With PBE+D3(BJ), we obtain for VHfSe₄ (P2/m) a net magnetic moment of 0.2 μB/atom.
Calculations on Fe₂RuScO₆ (R3) with MS2 (remark: doubtful: it includes the strain energy of another functional's geometry) yield a formation energy of -1.9 eV/atom.
Calculations on NiLi₃Na₃O₄ (P6₃mc) with PBE+U yield a formation energy of -1.6 eV/atom.
With revPBE+D3, we obtain for Ga₂AsP (Cm) a mean electron effective mass of 0.16 m_e.
Calculations on hcp gold with PBE+D3(BJ) yield a volume of 17 Å³/atom. Measurements on it find a volume of 17.77 Å³/atom (diffraction).
Calculations on FeCoB2 (Pmc21) (-3.6% biaxial strain in the (001) plane, other dimensions held) with DFT-PBEsol yield a net magnetic moment of 0.3 μB/atom.
With DFT-PBEsol, we obtain for cubic perovskite lanthanum aluminate (ε_[111] = -3%, uniaxial) (remark: without LO-TO splitting) a highest zone-center phonon frequency of 711 cm-1.
Calculations on Ga₄In₄SSe₇ (Pm) with PET-MAD-S 1.6+D3(BJ) (machine-learned potential) (remark: without LO-TO splitting) yield a highest zone-center phonon frequency of 303 cm-1.
Calculations on NiCoO₂ (P2/m) with AM05 yield a largest spin moment on one atom of 2.365 μB.
With PET-MAD-S 1.6 (machine-learned potential), we obtain for Pb₃SnSi (R3m) a volume of 36 Å³/atom.
With WC, we obtain for NiAs-type PtSb a density of states within about 0.2 eV of the Fermi level of 0.488 states/eV per atom and a mean Fermi velocity of 7.446 10⁵ m/s.
Calculations on Ta2O5 (C2/m) (-0.8% uniaxial strain along [010]) with HSE06@PBE yield a theoretical smallest direct gap of 5.165 eV. As measured, unstrained Ta2O5 (Amm2) has a band gap of 4.0 eV (powder, diffuse reflectance).
Calculations on Ti₂SiO₂ (I4̄m2) with PBE+D3(BJ) yield a theoretical band gap of 0.0 eV.
With MACE-MPA-0 (machine-learned potential), we obtain for Ni₄PtCu₂Fe (P4mm) a lowest optical phonon at the zone centre (negative if imaginary) of 108.3 cm⁻¹.
Calculations on Al₅Co₃Rh₂ (P6̄m2) with DFT-PBE yield a density of states within about 0.2 eV of the Fermi level of 0.801 states/eV per atom, a spin polarisation near the Fermi level of -23.46 % and a largest spin moment on one atom of 1.945 μB.
Calculations on Be3Zn3S4Se2 (Cm) (+1% uniaxial strain along [001], other dimensions held) with GLLB-SC yield a mean electron effective mass of 0.24 m_e.